Calculated properties

formula, space group, case, experimental value, theory, remark, result
Mg3Zn4O7, "R3m, No. 160", R3m order with 29% unlike pairs, -, DFT-PBE, -, harmonic mean of the directional hole effective masses 0.835 m₀
titanium dioxide, "P6222, No. 180", -, "TiO2 (anatase, I41/amd): band gap 3.15 eV", DFT (r2SCAN), -, calculated E_gap 3.87 eV
ZrSnS4, "P-3m1, No. 164", -, -, GW (G₀W₀@PBE), -, calculated Eg (direct) 2.378 eV
HfSi3CGe3, "Pmm2, No. 25", -, -, DFT-PBEsol, -, ρ_calc 5.257 g/cm3; ⟨dNN⟩ 2.183 Å; lattice parameter a 3.876 Å; lattice constant b 7.182 Å; unit-cell edge length c 5.591 Å; average Hf-site bond length (4 nearest neighbors) 2.420 Å
ordered In0.5Ga0.5Se, "P-6m2, No. 187", -, -, DFT (LDA), -, V/N 25.5 Å3/atom
Pt3Ir5Si8, "Cm, No. 8", -, -, PET-OMat-S (machine-learned potential), -, GH 82.80 GPa; VRH-averaged elastic modulus E 217.9 GPa
NiCuSn2, "Pmma, No. 51", -, -, RPBE, -, V/N 18.9 Å3/atom
NiCu, "Pm-3m, No. 221", -, -, DFT (LDA), -, average vF 2.116 10⁵ m/s; maximum local spin moment 0.000 Bohr magnetons
YLuSc2O6, P-6m2, on the lattice of LaYSc2O6, -, DFT-PBE, -, calculated E_gap 3.05 eV
BaSrRu2O6, "Imm2, No. 44", -, -, DFT (LDA), -, magnetic moment per atom 0.30 μB/atom
GaAl3Sb2As2, "Pm, No. 6", +2% uniaxial strain along [010], -, PET-OMat-S (machine-learned potential), -, V/N 27.0 Å3/atom
SnSi5Ge6, "Cm, No. 8", -, -, MACE-MPA-0 (machine-learned potential), -, V/N 22.8 Å3/atom
Ag4PdCuSn2, Pm, +1.5% biaxial strain in the (001) plane, -, DFT-PBEsol, -, V/N 17.2 Å3/atom
NiAs-type titanium monosulfide, -, -0.5% uniaxial strain along [0001], "unstrained TiS (P63/mmc): a = 3.299, c = 6.38 Å (diffraction), density 4.57 g/cm³ (x-ray)", DFT-PBE, -, lattice parameter a 3.264 Å; unit-cell edge length c 6.432 Å; ρ_calc 4.474 g/cm3; ⟨dNN⟩ 2.477 Å; shortest Ti nearest-neighbour distance 2.477 Å; maximum first-shell bond length around titanium 2.477 Å
ScBN2, "R3m, No. 160", on the lattice of InBN2, -, DFT-PBEsol, -, ⟨dNN⟩ 1.722 Å; average Sc-site bond length (4 nearest neighbors) 2.042 Å
TiSnSi2O8, "P-4m2, No. 115", -, -, DFT-PBEsol, -, enthalpy of formation -2.43 eV/atom
CuCo2Ni3, C2/m, -, -, DFT-PBE, -, magnetic moment per atom 0.83 μB/atom
Sn5Se2Te3, R-3m, -, -, PET-OMat-S (machine-learned potential), -, V/N 30.7 Å3/atom
WSSe, -, sheet, -, DFT (LDA), doubtful, E_vac − E_CBM 4.20 eV
LiGaMo2O8, "P-1, No. 2", -, -, r2SCAN+SOC, doubtful, me* 4.72 m₀
ordered In0.75Ga0.25S, -, "sheet, +0.5% biaxial strain in its plane", -, DFT-PBEsol, -, me* 0.23 m₀
CuZnSn2O6, "R3, No. 146", -, -, SevenNet-l3i5 (machine-learned potential), -, enthalpy of formation -1.28 eV/atom
ordered Zr0.25Hf0.75Si, "Pmm2, No. 25", -, -, DFT-PBE, -, V/N 18.0 Å3/atom
zirconium monosilicide, "Fm-3m, No. 225", -, -, DFT-PBEsol, -, incompressibility 123 GPa